First-principles data

B2 PdAl (Pm-3m), (110) surface, 8.6 Å film by MEAM (force field) => γ_surf 1.46 J/m^2
β-Sn3N4, (0001) face, film thickness 3.4 Å by DFT-HSE06 => theoretical band gap E_g 2.28 eV [measured: bulk Sn3N4 (Fd-3m): band gap = 1.6 eV (powder, soft X-ray absorption and emission spectroscopy)]
monoclinic ordered Sn0.75Ge0.25S0.25Se1.75 (Pm, No. 6), 2D sheet, 2L by PBE+D3(BJ) => mean nearest-neighbour distance 2.630 Å, vertical distance between the top and bottom atoms 9.356 Å, mean interlayer distance 5.984 Å
ordered HfPtSe1.5S2.5, 2D sheet by DFT (LDA) => CBM depth below vacuum 5.00 eV
tetragonal thorium copper silicide ThCu2Si2 (I4/mmm, No. 139) by DFT-r2SCAN => unit-cell parameter a 4.119 Å, lattice constant c 9.743 Å, ρ_calc 8.346 g/cm³, mean nearest-neighbour distance 2.546 Å, shortest nearest-neighbor distance 2.387 Å [measured: a = 4.104, c = 9.864 Å (ThCr2Si2 type, X-ray diffraction)]
cubic ordered Cd0.75Hg0.25Te (P-43m, No. 215) by DFT-HSE06 => theoretical band gap E_g 0.98 eV [measured: Cd0.75Hg0.25Te (alloy, F-43m): optical gap = 1.03 eV (film, electrodeposited, annealed at 300 C, optical absorption)]
hexagonal GeSb4Te7 (P-3m1), Br substituting for Te (site 3 of 4), 1 in 21 by PET-MAD-S 1.6 (machine-learned potential) (remark: doubtful: it includes the strain energy of another functional's geometry) => energy of substitution -0.49 eV
hexagonal mercury sulfide HgS (P6_3mc, No. 186), (10-10) face, film thickness 3.6 Å by DFT-PBE => theoretical band gap E_g 0.84 eV [measured: bulk HgS (trigonal): band gap = 2.0 eV (approximate value)]
monoclinic ordered Ta0.75Nb0.25NO (Cm, No. 8), Ta(i)^×, 36 atoms per supercell by DFT-r2SCAN => maximum host-atom displacement Δr_max 0.426 Å
tetragonal sodium aluminum germanide NaAlGe (P4/nmm, No. 129), (1 0 0) face, film thickness 4.2 Å by DFT-PBEsol => ionisation energy 3.14 eV
KF (Fm-3m), (001) surface, 16.3 Å film by PBE+D3(BJ) => ionisation energy 5.97 eV [measured: KF (Fm-3m): ionisation energy = 10.44 eV (photoelectric threshold)]
scheelite-type ZrSiO4, (0 0 1) face, film thickness 5.2 Å by DFT-PBEsol => CBM depth below vacuum 3.24 eV
tetragonal iron arsenide Fe2As (P4/nmm, No. 129) by MACE-MPA-0 (machine-learned potential) => average volume per atom 13.0 Å³ per atom [measured: volume = 13.10 Å³/atom (diffraction)]
MgZn3O4 (P3m1), Cu substituting for Mg, 1 in 4 by DFT-PBEsol => unit-cell parameter a 3.243 Å, lattice constant c 10.40 Å, average nearest-neighbor distance at the 4-coordinate dopant site 1.981 Å, atomic volume change ΔΩ/Ω_0 -0.158 %
orthorhombic bismuth iridium niobium sulfide BiIr2NbS8 (Pmn2_1, No. 31) by DFT (LDA) (remark: doubtful: it includes the strain energy of another functional's geometry) => formation energy per atom -0.64 eV atom⁻¹
brucite H2MgO2 (P-3m1) by HSE06@PBE => theoretical E_g^dir 6.404 eV
hexagonal TiSiC2 (P6_3mc, No. 186), (10-10) face, film thickness 13.8 Å by AM05 => CBM depth below vacuum 3.15 eV
2H-SiC (P6_3mc, No. 186), (11-20) face, 6.2 Å film with H-terminated surfaces by DFT-PBEsol => CBM depth below vacuum 2.03 eV
tetragonal intermetallic FeCu3 (P4/mmm, No. 123), (1 1 0) face, film thickness 3.6 Å by EAM (force field) => γ_surf 1.59 J/m^2
trigonal ordered NbWS2.5Se1.5 (P3m1, No. 156), vanadium substitutional on tungsten (next to 3 S and 3 Se), V doping level: 12.5% by DFT (LDA) => electronic DOS in a window of about ±0.4 eV centered on the Fermi energy 0.445 states/eV per atom
InGaAsSb (R3m), (11-20) surface, 4.3 Å film by CHGNet 0.3.0 (machine-learned potential) => γ_surf 0.21 J/m^2
monoclinic ordered NiGe0.5Si0.5 (P2_1/m, No. 11), (0 1 0) face, film thickness 6.9 Å by PET-OMat-S (machine-learned potential) => γ_surf 1.50 J/m^2
triclinic ordered HfSTe0.75Se0.25 (P1, No. 1) by DFT (LDA) (remark: doubtful: it includes the strain energy of another functional's geometry) => HfSSe–HfSTe mixing energy (C2/m endmembers as reference) 4.410 meV atom⁻¹
cotunnite-type CaH2 (Pnma, No. 62), (0 1 0) face, film thickness 3.5 Å by SCAN => ionisation energy 5.75 eV
orthorhombic Ba2Sr2MoRuO8 (Amm2, No. 38) by PBEsol+U (remark: doubtful: it includes the strain energy of another functional's geometry) => BaSrRuO4–BaSrMoO4 mixing energy (I4mm endmembers as reference) -69.00 meV atom⁻¹
triclinic tungsten chromium nitride W2CrN3 (P1, No. 1) by DFT-PBE => theoretical band gap E_g 0.00 eV
tetragonal HfO2, (1 0 0) face, film thickness 7.2 Å by DFT-PBE => γ_surf 0.94 J/m^2
hexagonal niobium selenide NbSe2 (P6_3/mmc, No. 194), 2D sheet, 4L by DFT (LDA) => work function φ 5.84 eV [measured: NbSe2 (P63/mmc): work function = 5.9 eV]
KO3Cl phase II (R3m, No. 160), V(Cl)^×, 45-atom supercell, referenced to the pure elements by vdW-DF (remark: doubtful: it includes the strain energy of another functional's geometry) => E_form 0.56 eV
monoclinic yttrium scandium tantalum oxide YScTa2O8 (P2, No. 3), F(O) (next to 2 Ta and 1 Y), F doping level: 6.25% by WC => total spin moment m_s of the cell 1 Bohr magnetons, largest single-site spin moment (m_max) 0.436 Bohr magnetons
trigonal magnesium phosphide Mg3P2 (P-3m1, No. 164), (11-20) face, film thickness 12.4 Å by DFT-r2SCAN => ionisation energy 4.46 eV
FeCo, (110) film, about 10 Å thick by DFT-r2SCAN => net spin moment 2.35 μB per atom